With DD-r2SCANH, we obtain for monoclinic CO2 (carbon dioxide) (No. 15) a calculated minimum direct band gap of 12.02 eV.
Calculations on orthorhombic AgFe2SbTe4 (No. 39) (-2.4% biaxial strain in the (001) plane) with HSE06 yield a largest on-site spin moment of 3.327 Bohr magnetons.
With SevenNet-l3i5 (machine-learned potential), we obtain for triclinic MnAu2Ag6 (No. 2) (-1% uniaxial strain along [100]) a strain-induced change in total energy of 0.157 meV per atom and a uniaxial normal stress (compression negative) of -0.281 GPa.
Calculations on monoclinic Zr2WTiTe8 (No. 12) with r2SCAN+rVV10 yield a density of states within about 0.4 eV of the Fermi energy of 0.524 states/eV per atom.
With r2SCAN, we obtain for triclinic Li2AlGaSSe3 (No. 1) a harmonic average of the effective mass of holes over crystal directions of 0.610 m_e.
Calculations on X2 phase yttrium orthosilicate (+1% biaxial strain in the (001) plane) with SevenNet-l3i5 (machine-learned potential) yield a mean atomic volume of 14 A^3/atom. Experiment gives unstrained Y2SiO5 (C2/c) a volume of 13.32 Å³/atom (diffraction).
Calculations on tetragonal HfPd2In (No. 123) (-0.8% biaxial strain in the (001) plane) with LDA yield a density of states within about 0.2 eV of the Fermi energy of 0.498 states/eV per atom, an average band velocity magnitude at E_F of 4.217 10⁵ m/s, a strain-induced change in total energy of 1.445 meV per atom and an average in-plane stress (tensile positive) of -1.488 GPa.
Calculations on Hf8NiCu3 (P4/mmm) with r2SCAN yield a lattice parameter a of 3.156 Å, a lattice constant c of 21.98 Å, a theoretical density of 12.73 g/cm3 and an average distance from each atom to its closest neighbor of 2.809 Å.
Calculations on NiAs-type barium oxide (at 8 GPa) with LDA (remark: doubtful) yield a harmonic average of the effective mass of holes over crystal directions of 1.026 m_e.
Calculations on orthorhombic PdPb (No. 62) (on the lattice of PdSn) with PBEsol yield a power reflection coefficient at 589 nm of 66.13 %, a real refractive index (589 nm) of 2.480, an imaginary part of the refractive index at 589 nm of 4.144, a real refractive index (193 nm) of 1.124 and an imaginary part of the refractive index at 193 nm of 2.001.
Calculations on hcp ruthenium (No. 194) (-1.6% biaxial strain in the (0001) plane) with HSE06 (remark: doubtful) yield a strain-induced change in total energy of 19.02 meV per atom.
With HSE06, we obtain for monoclinic Sr3Al2In4 (No. 12) a formation energy from the elements of -0.4 eV/atom.